DFT results

compound; space group; system; functional; remark; result; experiment
rhombohedral Ga7Sb2As5; R3m; -; LDA; -; formation enthalpy -0.2 eV/atom; -
trigonal ordered Ga0.5Al0.5N; P3m1; +2% uniaxial strain parallel to [0001]; HSE06@PBE; -; computed Eg^dir 3.864 eV; -
cubic ZnCo3C; Pm-3m; ferromagnetic order; PBEsol; -; net spin moment 0.2 μ_B/atom; -
tetragonal YRu2Si2; I4/mmm; -; PBE; without LO-TO splitting; maximum zone-center phonon frequency (no LO-TO splitting) 389 cm⁻¹; -
orthorhombic MnP; Pnma; +3% uniaxial strain along [010]; PET-OMat-S (machine-learned potential); -; V/N 12 Å³ per atom; unstrained MnP (Pnma): volume 12.34 Å³/atom (diffraction)
orthorhombic Au3In5Sn3Sb; Amm2; +0.75% biaxial strain parallel to (001); PBEsol; -; "maximum first-shell bond length around antimony 3.150 angstrom; perpendicular strain ε⊥ along the (001) normal -0.945 %"; -
tetragonal Pb2BiTaO6; P4/mmm; -; MACE-MPA-0 (machine-learned potential); -; V/N 16 Å³ per atom; -
trigonal Se; P3_121; -3% biaxial strain parallel to (0001); LDA; -; computed E_gap 0.0 eV; unstrained Se (P3121): band gap 1.8 eV (298 K)
cubic Ba2BiSbO6; Fm-3m; -1.2% biaxial strain parallel to (001); PBEsol+D3; -; "strain-induced change in total energy 4.427 meV/atom; mean in-plane stress σ∥ (positive = tensile) -3.889 GPa"; -
rhombohedral Ni2HfTiO6; R3; (0001) plane strained biaxially by +1.6%, remaining dimensions unchanged; LDA+U; -; net spin moment 0.4 μ_B/atom; -
trigonal Al3N2P; P3m1; -; PET-OMat-S (machine-learned potential); -; bulk modulus B 128 GPa; -
cubic diamond (C); -; -; PBE; -; V/N 6 Å³ per atom; volume 5.67 Å³/atom (293 K, diffraction)
Ga5AlP6; Cm; +0.75% shear strain between [001] and [010]; HSE06@PBE; -; computed E_gap 2.3 eV; -
Ge2Si3C5; R3m; -; PBE; -; V/N 11 Å³ per atom; -
cubic KLaZrNbO6; F-43m; under an applied pressure of 2.5 GPa; LDA; -; V/N 13 Å³ per atom; -
β-brass (CuZn); Pm-3m; -; SCAN; -; "mean density of states in a window of roughly ±0.2 eV centred on EF 0.233 states/eV per atom; average electron speed at the Fermi level 13.41 10⁵ m/s"; -
trigonal Ga2AlNAs2; P3m1; -0.75% biaxial strain parallel to (0001); PBEsol+D3(BJ); -; mean density of states in a window of roughly ±0.2 eV centred on EF 0.106 states/eV per atom; -
tetragonal Cu2Mn2AsSb; P4mm; -; r2SCAN; not the ground state; net spin moment 1.3 μ_B/atom; -
GaSb; I-4m2; -2.25% uniaxial strain along [110], other dimensions held; PBEsol; -; "mean density of states in a window of roughly ±0.2 eV centred on EF 0.387 states/eV per atom; average electron speed at the Fermi level 12.15 10⁵ m/s; applied uniaxial stress (σ > 0 for tension) -3.060 GPa"; -
tetragonal Ge3SSeTe; I4mm; -; PET-OMat-S (machine-learned potential); -; lowest Γ-point phonon frequency excluding acoustic modes (imaginary reported as negative) -112.9 cm⁻¹; -
Ta2O5; Cmmm; -; PBEsol; -; V/N 14 Å³ per atom; Ta2O5 (Pmmm): volume 12.73 Å³/atom (diffraction)
anti-CdCl2-type Cs2O; -; under an applied pressure of 6 GPa; PBE; -; electron effective mass m* 0.34 m₀; -
CsCl-type CaHg; Pm-3m; -; RPBE; -; formation enthalpy -0.4 eV/atom; formation enthalpy -114 kJ/mol, or -0.589 eV/atom (298 K, Knudsen effusion mass spectrometry)
ideal beta-cristobalite SiO2; -; under an applied pressure of 4.5 GPa; non-SCC DFTB (tight binding); -; V/N 16 Å³ per atom; SiO2 (Fd-3m) at ambient pressure: volume 15.04 Å³/atom (diffraction)
hexagonal NdFeCuSi3; P-6m2; -; PBE; -; net spin moment 0.5 μ_B/atom; -
cubic Mn3GaN; Pm-3m; magnetic moments reversed on every other (111) plane; PBEsol; -; "mean density of states in a window of roughly ±0.4 eV centred on EF 0.790 states/eV per atom; largest on-site spin moment 1.152 μ_B; E − EFM (FM-initialized reference) -4.63 meV per Mn atom"; Mn3GaN (cubic, Pm-3m): ordered moment 2.34 μB (for Mn, 4.2 K)
monoclinic ordered PtGe0.5Si0.5; Pm; -; PET-OMat-S (machine-learned potential); -; lowest Γ-point phonon frequency excluding acoustic modes (imaginary reported as negative) 59.26 cm⁻¹; -
Sr3HfTi2O9; P4/mmm; +1.6% biaxial strain in the (110) plane, other dimensions held; PBEsol; -; "strain-induced change in total energy 7.807 meV/atom; mean in-plane stress σ∥ (positive = tensile) 6.378 GPa"; -
PbH2GeO4; I-42d; at 6 GPa; HSE06@PBE; -; computed E_gap 5.2 eV; -
monoclinic Cu2GeO2; C2/c; -; MACE-MPA-0 (machine-learned potential); -; formation enthalpy -0.8 eV/atom; -
cubic Mg3CuO4; Pm-3m; -; PBEsol; -; V/N 9 Å³ per atom; -
zinc-blende ZnO; -; -1% biaxial strain parallel to (111); PET-OMat-S (machine-learned potential); without LO-TO splitting; maximum zone-center phonon frequency (no LO-TO splitting) 372 cm⁻¹; ZnO (P63mc): highest zone-centre phonon 552 cm⁻¹ (the silent B1 mode, at 10 K, by inelastic neutron scattering, on a single crystal)